HfPtHg [#11] by r2SCAN meta-GGA -> DOS near E$_{F}$ (about ±0.4 eV) 0.418 states/eV per atom, frequency of the highest optical mode at Γ in the computed cell 151.5 cm^-1
CdTlAs3O6 [R3] by GGA-PBEsol -> lowest optical phonon frequency at Γ (imaginary shown as negative) 41.24 cm^-1
Ti$_{4}$TaAg$_{3}$Al$_{2}$ [#99] by GGA-PBEsol -> elastic constant C$_{33}$ 182.8 GPa, elastic constant C$_{44}$ 91.75 GPa, polycrystalline Poisson's ratio ν (Hill average) 0.322, longitudinal wave velocity of the polycrystalline aggregate 5.179 km s⁻¹, polycrystalline transverse sound velocity 2.656 km s⁻¹, elastic Debye temperature θ$_{D}$ 350.2 K
NbCrN [P4/nmm], -1% uniaxial strain along [001] by r2SCAN meta-GGA -> DOS near E$_{F}$ (about ±0.2 eV) 0.366 states/eV per atom, E$_{strain}$ 1.668 meV/atom, applied uniaxial stress (σ > 0 for tension) -4.858 GPa
BiAs3S2Te4 [R3m], on the lattice of BiSb3S2Te4 by HSE06+D3(BJ) -> theoretical minimum vertical band gap 0.616 eV
NbO (niobium monoxide) [#221] by r2SCAN+rVV10 -> mean atomic volume 13 Å3/atom [lab value: volume = 12.44 Å³/atom (diffraction)]
Al$_{2}$NP [#26], at 8 GPa by GGA-PBEsol -> mean atomic volume 14 Å3/atom
Zr5Ta [P-62m] by DFT-LDA -> DOS near E$_{F}$ (about ±0.2 eV) 1.344 states/eV per atom
SrLa$_{2}$Te$_{2}$F$_{4}$ [#139] by optPBE-vdW (remark: without LO-TO splitting) -> highest phonon wavenumber at q = 0 (without LO–TO splitting) 348 cm^-1
Li$_{3}$HF$_{2}$ [#15] by optB88-vdW (remark: doubtful: it includes the strain energy of another functional's geometry) -> E$_{mix}$ (ref. LiF and LiH, both Fm$\bar{3}$m) 16.73 meV/atom
gamma′-NbCo$_{3}$ by HSE06 hybrid DFT -> DOS near E$_{F}$ (about ±0.4 eV) 0.414 states/eV per atom
Rb$_{2}$TeO$_{4}$ (rubidium tellurate) [#121] by HSE06 hybrid DFT -> theoretical minimum vertical band gap 4.875 eV
LaCu$_{2}$ZnHg [#22] by HSE06 hybrid DFT -> theoretical VBM–CBM gap 0.0 eV
Zr$_{4}$CuRh [#123] by r2SCAN meta-GGA -> theoretical VBM–CBM gap 0.0 eV
ordered Ba$_{0.25}$Ca$_{0.75}$Ge$_{2}$ [#155] by GGA-PBEsol -> theoretical VBM–CBM gap 0.0 eV
TiNb2Fe2Pd [I4mm] by GGA-PBEsol -> bulk modulus K 214 GPa
Hf$_{2}$ZrTi$_{3}$N$_{6}$ [#12] by r2SCAN meta-GGA -> DOS near E$_{F}$ (about ±0.4 eV) 0.386 states/eV per atom
Mn$_{2}$CoGe [#216], -1.5% uniaxial strain along [001] by r2SCAN meta-GGA -> lowest optical phonon frequency at Γ (imaginary shown as negative) 154.1 cm^-1
InAlGa2PSb3 [#8] by r2SCAN meta-GGA -> ΔE$_{f}$ -0.3 eV atom⁻¹
CsLi$_{2}$SeCl [#107] by HSE06 hybrid DFT -> lattice parameter a 4.322 angstrom, lattice parameter c 13.96 angstrom, density 3.327 g/cm^3, average nearest-neighbor distance 2.736 angstrom
Sr$_{2}$Cd$_{3}$O$_{5}$ [#71] by HSE06 hybrid DFT -> ΔE$_{f}$ -1.6 eV atom⁻¹
K2SrO2 [P-3m1] by SevenNet-l3i5 (machine-learned potential) (remark: doubtful: it relaxed to a cell whose proportions differ from the given one's by over 8%) -> mean atomic volume 26 Å3/atom
Cl (chlorine) [#69], at 2 GPa by r2SCAN+D3(BJ) (remark: without LO-TO splitting) -> highest phonon wavenumber at q = 0 (without LO–TO splitting) 516 cm^-1 [lab value: Cl (Cmce) at ambient pressure: highest zone-centre phonon = 539 cm⁻¹ (Raman spectroscopy)]
rock-salt barium oxide, +2.4% biaxial strain in the (001) plane, other dimensions held by r2SCAN meta-GGA -> lowest optical phonon frequency at Γ (imaginary shown as negative) 34.61 cm^-1, relative permittivity ε$_{r}$ (electronic contribution, averaged over directions) 3.846, orientationally averaged refractive index in the long-wavelength limit 1.961, optical birefringence (extraordinary minus ordinary) 0.015 [lab value: unstrained BaO (rock-salt, Fm-3m): electronic permittivity = 3.8, refractive index = 1.98 (at 589 nm)]
W2V2CN3 [Pm] by r2SCAN meta-GGA -> ΔE$_{f}$ -0.5 eV atom⁻¹
PbGeSi$_{2}$O$_{8}$ [#71] by PET-OMat-S (machine-learned potential) -> G$_{H}$ 85.55 GPa, E$_{VRH}$ 224.7 GPa, polycrystalline Poisson's ratio ν (Hill average) 0.314, longitudinal wave velocity of the polycrystalline aggregate 7.012 km s⁻¹, polycrystalline transverse sound velocity 3.655 km s⁻¹, elastic Debye temperature θ$_{D}$ 564.6 K
Ba$_{4}$AsTe$_{2}$I [#139] by r2SCAN meta-GGA -> conduction-band effective mass 0.37 m_e
double perovskite NaBa$_{2}$O$_{6}$I by DFT-LDA -> mean atomic volume 14 Å3/atom
Hf$_{2}$TiTe$_{6}$ [#164] by r2SCAN+rVV10+SOC -> mean atomic volume 29 Å3/atom
MoZn4 [Im-3m] by HISS -> DOS near E$_{F}$ (about ±0.2 eV) 0.256 states/eV per atom, spin polarization near E$_{F}$ -93.63 %, maximum site-projected spin moment 2.791 μ_B
NiSi (nickel monosilicide) [#59], +1.5% shear strain between [010] and [100] by GGA-PBEsol -> theoretical VBM–CBM gap 0.0 eV [lab value: unstrained NiSi (Pnma): band gap = 0 eV (a metal, no gap)]
ScLiGa$_{2}$ [#166] by GGA-PBEsol -> elastic Debye temperature θ$_{D}$ 383.8 K